[GW (G0W0 from PBE)] trigonal InAl2N3 (indium aluminum nitride) (space group P3m1), biaxially strained by -4.5% in the (0001) plane: calculated VBM–CBM gap = 1.84 eV
[PBEsol] cubic Cs2GeI6 (space group Fm-3m), uniaxial strain ∥ [110]: -3.6%: density = 5.076 g/cm^3, mean nearest-neighbor separation = 3.009 angstrom, shortest Ge–neighbor distance in the first coordination shell = 2.760 angstrom, longest Ge–neighbour distance in the first coordination sphere = 2.779 angstrom
[PET-OMAD-S (machine-learned potential)] hexagonal ordered Sn0.5Ge0.5 (space group P6_3mc), biaxially strained by +1.2% in the (11-20) plane: lowest optical phonon frequency at Γ (imaginary shown as negative) = 35.53 cm^-1
[LDA] trigonal In2Al2N3As (space group P3m1): calculated VBM–CBM gap = 0.00 eV
[PBE] tetragonal Pb2CoCdO4 (lead cobalt cadmium oxide) (space group P4/mmm): calculated VBM–CBM gap = 0.00 eV
[r2SCAN+rVV10] Au2BiSbSe4 (space group Cc): calculated VBM–CBM gap = 1.01 eV
[PET-OMat-S (machine-learned potential)] rutile TiO2 (space group P4_2/mnm), biaxially strained by -0.75% in the (100) plane: atomic volume = 10.6 A^3/atom; vs expt.: unstrained TiO2 (P42/mnm): volume 10.38 Å³/atom (diffraction)
[PBE] monoclinic In2Ga2SbBi3 (space group Pm) (remark: doubtful: the k-mesh, or the interpolation on it, may be too coarse): density of electronic states g(E) within roughly 0.2 eV on either side of the Fermi level = 0.251 states/eV per atom
[LDA] ZnCdGaAl3O8 (space group R3m): harmonic average of the effective mass of holes over crystal directions = 0.992 m₀
[PBE] trigonal MgTl2C2 (magnesium thallium carbide) (space group P-3m1): calculated VBM–CBM gap = 0.00 eV
[PBEsol] WGe2 (space group I4/mmm), +1.5% shear strain between [100] and [001]: mean nearest-neighbor separation = 2.673 angstrom, shortest Ge–neighbor distance in the first coordination shell = 2.670 angstrom, longest Ge–neighbour distance in the first coordination sphere = 2.763 angstrom
[revPBE] PbSi3 (space group P-4m2): calculated VBM–CBM gap = 0.00 eV
[LDA+U] CdZnSeS (space group Pmm2), -1% biaxial strain in the (001) plane: elastic strain energy = 0.969 meV atom⁻¹, half-trace of the in-plane stress tensor (compression negative) = -0.691 GPa
[PBEsol] CaFeO2 (space group P4/mmm): longitudinal wave velocity of the polycrystalline aggregate = 7.164 km s⁻¹, transverse sound velocity v_t of the polycrystalline aggregate = 4.244 km s⁻¹, θ_D from the mean sound velocity = 623.2 K
[PBEsol] hexagonal In2AlN3 (indium aluminum nitride) (space group P6_3mc): second-order elastic constant C33 = 293.7 GPa, second-order elastic constant C44 = 54.43 GPa
[r2SCAN] GeSi5N8 (space group Pm), -2.4% biaxial strain in the (100) plane: atomic volume = 10.4 A^3/atom
[PBEsol] rhombohedral ordered Hg0.2Zn0.8Se0.6Te0.4 (space group R3m): enthalpy of formation = -0.45 eV/atom
[PBEsol] orthorhombic ordered CuGa0.5Al0.5O2 (space group Pnnm), biaxially strained by -4.5% in the (001) plane (remark: doubtful): harmonic average of the effective mass of holes over crystal directions = 1.661 m₀
[PBE+U] orthorhombic InMnZrF7 (indium manganese zirconium fluoride) (space group Cmcm): atomic volume = 15.8 A^3/atom
[PET-OMat-S (machine-learned potential)] HgCd3S3Se (space group P3m1): atomic volume = 27.3 A^3/atom
[PBE] monoclinic TaCe2PO8 (space group Cm): lattice parameter a = 14.36 angstrom, b-axis length = 3.922 angstrom, c lattice constant = 5.319 angstrom, density = 6.891 g/cm^3, mean nearest-neighbor separation = 1.903 angstrom, angle between the a and c axes of the conventional cell = 93.90 °
[PBE] vacancy-ordered double perovskite SnRb2Br6 (space group Fm-3m), at the lattice parameters of Rb2SnCl6: calculated min. direct gap = 0.947 eV
[GFN1-xTB (tight binding)] Ga2AlPAs2 (space group Imm2), -1.2% uniaxial strain along [001]: atomic volume = 22.6 A^3/atom
[Tersoff (force field)] wurtzite Si0.5Ge0.5, uniaxial strain ∥ [11-20]: -4.5%: elastic strain energy = 19.34 meV atom⁻¹, applied uniaxial stress (σ > 0 for tension) = -6.235 GPa